1T-PtS2 (P-3m1, no. 164) was studied in vdW-DF3-opt2 (remark: without LO-TO splitting), where its top zone-centre optical mode equals 327 cm-1. In experiments on PtS2 (P-3m1), the highest zone-centre phonon is 343 cm⁻¹ (film, Raman).

cubic Cu3N (Pm-3m, no. 221) was studied in AM05 (remark: without LO-TO splitting), where its top zone-centre optical mode equals 671 cm-1. Experimentally, Cu3N (cubic anti-ReO3, Pm-3m) has a highest zone-centre phonon of 629.1 cm⁻¹ (film, FTIR reflectivity and transmissivity).

rocksalt NaF (Fm-3m, no. 225) was studied in vdW-DF3-opt2 (remark: without LO-TO splitting), where its top zone-centre optical mode equals 252 cm-1. When NaF (Fm-3m) is measured, the highest zone-centre phonon is 250.5 cm⁻¹.

layered LiCoO2 (R-3m, no. 166) was studied in r²SCAN (remark: without LO-TO splitting), where its top zone-centre optical mode equals 609 cm-1. As measured, it has a highest zone-centre phonon of 595 cm⁻¹ (rhombohedral layered, Raman spectroscopy).